First-principles data

Calculations on antifluorite Be2B in Fm-3m with B3LYP yield a volume of 7.9 Å³/atom. Experiment gives it a volume of 8.49 Å³/atom (diffraction).

Calculations on PtGd in Pnma with r²SCAN+D3 yield an energy of formation of -1.27 eV/atom. Experimentally, it has a formation enthalpy of -218.6 kJ/mol (powder, direct synthesis calorimetry).

With rVV10, we obtain for AsSeI in P21/c an energy of formation of -0.17 eV/atom.

With r2SCAN, we obtain for Cu3SbSe3 in Pnma a volume of 20.7 Å³/atom. Experiment gives it a volume of 20.70 Å³/atom (diffraction).

Calculations on LiCsSO4 in Pnma with BEEF-vdW yield a volume of 17.3 Å³/atom. Measurements on it find a volume of 16.25 Å³/atom (diffraction).

With PBEsol+U, we obtain for spinel Cr2CdS4 in Fd-3m (remark: on the crystal relaxed again in that, with a U of 2.8 eV on Cr) a static permittivity of 11.6. Experiment gives Cr2CdS4 (Fd-3m) a static permittivity of 9.79 (spinel, 300 K).

With BEEF-vdW, we obtain for PbFeO4B in Pnma a bulk modulus of 49 GPa.

With revPBE+D3, we obtain for rutile-type NiF2 (remark: D3 may have made this false) a lattice constant a of 4.713 Å and a lattice constant c of 3.108 Å. In experiments on it, a = 4.65, c = 3.08 Å (rutile).

With r²SCAN+D4, we obtain for AlTi2C MAX phase in P63/mmc an energy of formation of -0.80 eV/atom.

Calculations on LaRu4P12 in Im-3 with B3LYP yield a net moment of 0.03 μB/atom.

Calculations on CuBaB2O5 in C2 with HSE06 (remark: of the electrons alone, at long wavelengths) yield a refractive index of 1.70 and a birefringence of 0.180.

Calculations on Mo2FeRbO8 in P-3m1 with BLYP yield an energy of formation of -2.07 eV/atom.